Computed values

- Gd₂AgGa₃ in P3m1, #156: r2SCAN magnetic moment 0.00 μ_B/atom
- ordered ZnSe₀.₅S₀.₅ in P4̄m2, #115: r2SCAN magnetic moment 0.00 μ_B/atom
- ZrW₄C₅ in R3̄m, #166: PBE magnetic moment 0.00 μ_B/atom
- Hg₂PtI₆ in P1̄, #2: r²SCAN+rVV10 magnetic moment 0.00 μ_B/atom
- MnFeSi in Pnma: r2SCAN (remark: the magnetic order is undecided) magnetic moment 1.68 μ_B/atom
- HBO in R3̄c, #167: PBE magnetic moment 0.00 μ_B/atom
- TlSmS₂ in R3̄m, #166: PBE (remark: 4f moments left out) magnetic moment 0.00 μ_B/atom
- Sr₂NF in R3̄m, #166: HSEsol magnetic moment 0.00 μ_B/atom
- Mn₄PtAu in P4/mmm, #123: r2SCAN magnetic moment 0.00 μ_B/atom
- Li₅CuS₃ in I4̄m2, #119: r2SCAN magnetic moment 0.00 μ_B/atom
- Fe2OF3 in C2/m: r²SCAN+U magnetic moment 0.17 μ_B/atom
- RbBi₂IF₆ in Cmmm, #65: r²SCAN+rVV10 magnetic moment 0.00 μ_B/atom
- EuCuSn in P63/mmc: r²SCAN+rVV10 magnetic moment 0.00 μ_B/atom
- LiSiP in Cmcm: LAK magnetic moment 0.00 μ_B/atom
- Ba₂Zn in I4/mmm, #139: r2SCAN magnetic moment 0.00 μ_B/atom
- KCuMo₂O₈ in C2/m, #12: r2SCAN magnetic moment 0.00 μ_B/atom
- ErTiGe in P4/nmm, #129: PBE (remark: 4f moments left out) magnetic moment 0.05 μ_B/atom; vs experiment: saturation moment per atom 2.767 μB (polycrystal, in a saturating field, 2 K, magnetisation isotherm up to 7 T)
- Na₄Co₃Ti₂O₁₀ in P1̄, #2: r²SCAN+U magnetic moment 0.05 μ_B/atom
- CsTlAg₂Se₂ in P4mm, #99: r²SCAN+rVV10 magnetic moment 0.00 μ_B/atom
- Y₂FeRuO₇ in Imma, #74: r²SCAN+U magnetic moment 0.18 μ_B/atom
- LiLaSb₂ in P4/nmm, #129: PBE magnetic moment 0.00 μ_B/atom
- BaMg₄GeSb₂ in R3̄m, #166: r2SCAN magnetic moment 0.00 μ_B/atom
- Na2PdSb2 in Cmcm: HSEsol magnetic moment 0.00 μ_B/atom
- VMn₂B₂C in Cmmm, #65: PBE magnetic moment 0.00 μ_B/atom
- Pd₃Bi₂S₂ in I2₁3, #199: r2SCAN magnetic moment 0.00 μ_B/atom
- CaFeO(AsO₄) in C2/c, #15: r²SCAN+U magnetic moment 0.00 μ_B/atom
- CsLiF2 in Fd-3m: PBE magnetic moment 0.00 μ_B/atom
- Li2HgO2 in Fddd: HSE06 magnetic moment 0.00 μ_B/atom
- Sc₂Sn₃I₈Br₄ in P1̄, #2: r²SCAN+rVV10 magnetic moment 0.00 μ_B/atom
- SrTcGe in P4/nmm, #129: r2SCAN (remark: the magnetic order is undecided) magnetic moment 0.00 μ_B/atom
- Ca₃Zn₂Si₄ in P6̄2m, #189: r2SCAN magnetic moment 0.00 μ_B/atom
- MnCuZn in I4mm, #107: r2SCAN magnetic moment 0.00 μ_B/atom